Calculated properties

As₂CdH₆I₂ in C2/m by r²SCAN+rVV10 -> calculated band gap 2.76 eV
Ca2Ag3TaO6 in C2/m by DFT-r2SCAN -> magnetic moment 0.00 μB per atom
NaTaTe₂ in P2₁/m by r²SCAN+rVV10 -> minimum anti-site pair energy 3.39 eV
Ag deposited on Pd(100) at 252 K and 0.01 ML/s by DFT-PBE -> step-down diffusion barrier 0.468 eV
Os(0001) surface at a temperature of 90 °C and a pressure of 10000 Pa by RPBE (remark: counted from water less hydrogen) -> energy of oxygen in the adsorbed state -0.02 eV
C₄FeSc₃ in Immm, no spin by DFT-r2SCAN -> ΔEf -0.48 eV per atom
B2 MnV by r²SCAN+rVV10 -> cell volume per atom 12.9 Å³/atom [experimental value: volume = 12.19 Å³/atom (diffraction)]
Ca₂H₆Ru in Fm3̄m, (331) surface by r²SCAN+rVV10 -> surface energy per unit area 0.95 J m⁻²